DFT results

According to HSE06@PBE, bridgmanite (MgSiO3) in Pnma (+1.5% uniaxial strain along [100], other dimensions held) has a computed minimum direct energy gap of 7.643 eV. Measurements on unstrained MgSiO3 (enstatite, Pbca) find a band gap of 8.8 eV (300 K, normal-incidence specular reflectance).
At the DFT-PBE level, Co$_{3}$Pt$_{2}$Ni$_{2}$ in I4/mmm shows a magnetic moment per atom of 1.02 μB per atom.
At the SCAN level, TiNbGa$_{2}$ in Pmmm (biaxially strained by -2.25% in the (001) plane) shows a volume per atom of 15.3 Å³ per atom.
At the DFT-PBE level, 4H-carborundum (P63mc starting geometry (form 2)) shows a computed band gap of 2.22 eV. In the lab, it shows a band gap of 3.1 eV (4H, 298 K).
At the DFT-PBEsol level, Mg$_{2}$ZrGeO$_{6}$ in R3 shows a volume per atom of 10.6 Å³ per atom.
At the DFT-r2SCAN level, Ti$_{4}$CN$_{3}$ in Cmmm (biaxially strained by +1% in the (001) plane) shows a lattice constant a of 6.094 angstrom, a unit-cell edge length b of 8.611 angstrom, a unit cell dimension c of 2.994 angstrom, a mass per unit volume of 5.190 g/cm^3, a ⟨d$_{NN}$⟩ of 2.130 angstrom and a shortest Ti–X distance (X in the first shell) of 2.123 angstrom.
At the DFT (LDA) level, Ge$_{5}$SiN$_{8}$ in I$\bar{4}$ (remark: doubtful) shows a hole eff. mass (directional harmonic avg.) of 1.442 m₀.
According to SevenNet-0 (machine-learned potential), La$_{2}$RuAlO$_{6}$ in P4/mmm has a bulk modulus B of 198 GPa.
According to SCAN, PtInAl$_{2}$ in P$\bar{3}$m1 has a N(E) within ~0.2 eV of E$_{F}$ of 0.303 states/eV per atom and a mean carrier speed at the Fermi energy of 9.663 10⁵ m/s.
According to EAM (force field), FeCo$_{2}$Pt in Cm (-1.5% uniaxial deformation along [001]) has a strain energy of 1.896 meV atom⁻¹ and a σ (uniaxial, tension positive) of -3.400 GPa.
According to DFT-r2SCAN, Hf2Zr3Ti3Si8 in Pmm2 has a lattice constant a of 3.745 angstrom, a unit-cell edge length b of 7.527 angstrom, a unit cell dimension c of 9.545 angstrom, a mass per unit volume of 6.165 g/cm^3, a ⟨d$_{NN}$⟩ of 2.643 angstrom and a shortest Hf–X distance (X in the first shell) of 2.666 angstrom.
At the SevenNet-l3i5 (machine-learned potential) level, yttrium oxytelluride in I4/mmm shows a volume per atom of 19.6 Å³ per atom.
At the PBE+D4 level, CdZnO$_{2}$ in R3m (biaxially strained by -1% in the (11$\bar{2}$0) plane) shows a strain energy of 1.313 meV atom⁻¹ and a ⟨σ$_{∥}$⟩ (tension positive) of -1.458 GPa.
At the DFT-PBEsol level, 10H-zinc monosulfide in P6$_{3}$mc (-1% uniaxial deformation along [1$\bar{1}$00]) shows an electron band mass of 0.17 m₀. In the lab, unstrained ZnS (phase not stated) shows an electron mass of 0.28 m_e (at Γ).
At the RPBE+D3 level, zinc-blende cadmium monosulfide (biaxially strained by +1.5% in the (111) plane) (remark: doubtful) shows an average ε$_{∞}$ of 6.000 and a directionally averaged long-wavelength refractive index of 2.449. Experimentally, unstrained CdS (hawleyite, F-43m) has a refractive index of 2.5 (at 589 nm). Experimentally, unstrained CdS (zincblende, F-43m) has an electronic permittivity of 5.27.
At the DFT (LDA) level, MnZn$_{3}$ in R$\bar{3}$m (remark: not the ground state) shows a N(E) within ~0.2 eV of E$_{F}$ of 0.743 states/eV per atom, a mean carrier speed at the Fermi energy of 3.314 10⁵ m/s, a spin polarization near E$_{F}$ of 11.96 % and a highest spin moment of any atom of 1.484 Bohr magnetons. As measured, MnZn3 (α) has an ordered moment of 2.5 μB (for Mn, neutron diffraction).
According to DFT-PBEsol, hexagonal dilithium peroxide (biaxially strained by -1.5% in the (0001) plane) has a strain energy of 3.242 meV atom⁻¹ and a ⟨σ$_{∥}$⟩ (tension positive) of -3.694 GPa.
At the MACE-MPA-0 (machine-learned potential) level, Sr$_{3}$LaTaAl$_{3}$O$_{12}$ in Amm2 (+0.8% uniaxial deformation along [100]) shows a volume per atom of 11.9 Å³ per atom.
At the DFT-PBEsol level, AuCuSn$_{2}$ in Pmma (shear strain of +1.5% between the [100] and [001] directions) shows a N(E) within ~0.2 eV of E$_{F}$ of 0.350 states/eV per atom, a strain energy of 0.546 meV atom⁻¹ and a τ$_{shear}$ of 0.562 GPa.
At the DFT-PBEsol level, MgSc$_{2}$HfO$_{6}$ in P$\bar{3}$m1 (keeping the MgAl$_{2}$HfO$_{6}$ lattice) shows a computed band gap of 2.91 eV.
At the DFT (LDA) level, FeCo$_{2}$Ni in P4/mmm (+1% uniaxial deformation along [100]) shows a computed band gap of 0.00 eV.
According to HSE06@PBE, mercury monobromide in I4/mmm has a computed band gap of 2.70 eV.
At the vdW-DF-C09 level, Li$_{3}$SnC$_{2}$ in Imm2 (external pressure of 4 GPa) shows a volume per atom of 14.9 Å³ per atom.
According to TPSS, β′-CdAg has a volume per atom of 18.7 Å³ per atom. When it is measured, the volume is 18.46 Å³/atom (diffraction).
According to LDA+U, an atomically thin sheet of manganic chloride has a computed band gap of 0.57 eV.
According to PET-OMat-S (machine-learned potential), RuCoNi2Al4 in R-3m (+0.8% biaxial strain in the (0001) plane) has a volume per atom of 12.5 Å³ per atom.
According to PBEsol+D3, KAuSeO6 in P312 (at 12 GPa) has a volume per atom of 12.4 Å³ per atom.
According to rev-vdW-DF2, H2NiO2 in P-3m1 (remark: without LO-TO splitting) has a highest-frequency Γ mode without LO–TO splitting of 3596 1/cm. In the lab, it shows a highest zone-centre phonon of 3636 cm⁻¹ (beta, brucite type, powder, 300 K, FTIR transmission).
According to DFT-r2SCAN, high tridymite (silicon(IV) oxide) (external pressure of 2 GPa) has an electron band mass of 0.61 m₀. In experiments on SiO2 (amorphous), the electron mass is 0.5 m_e (film, tunnelling effective mass, thermally grown thin oxide, Fowler-Nordheim tunnelling).
According to DFT (LDA), SbVTe$_{4}$ in Pmn2$_{1}$ has a N(E) within ~0.4 eV of E$_{F}$ of 0.740 states/eV per atom.
At the vdW-DF-C09 level, PdNiIn$_{2}$Sn$_{4}$ in P$\bar{3}$m1 shows a computed band gap of 0.00 eV.
According to DFT-PBEsol, monoclinic yttrium sesquioxide has a computed band gap of 3.99 eV. In the lab, Y2O3 (bixbyite, Ia-3) shows a band gap of 5.5 eV.